Simulation summary

DFT (PBEsol) run on WMoRu4Rh2 (Amm2, No. 38) (remark: without LO-TO splitting) finished: top zone-centre optical mode = 252 cm⁻¹
DFT (PBEsol) run on PbO2 (I41/amd, No. 141), +1.5% equibiaxial strain in (100) (remark: without LO-TO splitting) finished: top zone-centre optical mode = 615 cm⁻¹ [expt.: unstrained PbO2 (P42/mnm): highest zone-centre phonon 653 cm⁻¹ (Raman)]
DFT-LDA run on Si2CGe (Fmm2, No. 42) (remark: without LO-TO splitting) finished: top zone-centre optical mode = 704 cm⁻¹
DFT (PBEsol) run on ScW2Si2 (P4/mbm) (remark: without LO-TO splitting) finished: top zone-centre optical mode = 453 cm⁻¹